Calculated properties

At the GGA-PBEsol level, CuCdGaS3 in Cm (remark: without LO-TO splitting) shows a top zone-centre optical mode of 366 1/cm.
According to r²SCAN, K$_{3}$Ag$_{3}$P$_{2}$ in R$\bar{3}$m, No. 166 (remark: without LO-TO splitting) has a top zone-centre optical mode of 314 1/cm.
According to r²SCAN, LuTi$_{2}$InC in P4/mmm, No. 123 (same cell size and shape as ScTi$_{2}$InC) (remark: without LO-TO splitting) has a top zone-centre optical mode of 686 1/cm.
According to MACE-MPA-0 (machine-learned potential), Ba$_{3}$SiS$_{4}$O in R3m, No. 160 (remark: without LO-TO splitting) has a top zone-centre optical mode of 854 1/cm.
At the GGA-PBEsol level, SrCaI$_{4}$ in Cmmm, No. 65 (remark: without LO-TO splitting) shows a top zone-centre optical mode of 174 1/cm.
At the GGA-PBEsol level, AgNbSe3 in Cmcm (remark: without LO-TO splitting) shows a top zone-centre optical mode of 269 1/cm.
At the HSE06 level, GdTaO$_{4}$ (gadolinium tantalate) in P2/c, No. 13 ((001) plane strained biaxially by +2%, remaining dimensions unchanged) (remark: without LO-TO splitting) shows a top zone-centre optical mode of 797 1/cm.
According to GGA-PBEsol, SiC in I212121 (at 10 GPa) (remark: without LO-TO splitting) has a top zone-centre optical mode of 934 1/cm. Experimentally, SiC (3-layer polytype, F-43m) at ambient pressure has a highest zone-centre phonon of 795 cm⁻¹ (Raman).
At the GGA-PBEsol level, RuSi (ruthenium monosilicide) in P4/nmm, No. 129 (remark: without LO-TO splitting) shows a top zone-centre optical mode of 417 1/cm.
At the r²SCAN level, ScAgCuIn in F$\bar{4}$3m, No. 216 (remark: without LO-TO splitting) shows a top zone-centre optical mode of 213 1/cm.
According to GGA-PBEsol, In5NP4 in R3m (remark: without LO-TO splitting) has a top zone-centre optical mode of 492 1/cm.
At the GGA-PBEsol level, GeO$_{2}$ (germania) in I4$_{1}$/amd, No. 141 (remark: without LO-TO splitting) shows a top zone-centre optical mode of 797 1/cm. Measurements on GeO2 (rutile-type, P42/mnm) find a highest zone-centre phonon of 873 cm⁻¹ (300 K, micro-Raman spectroscopy).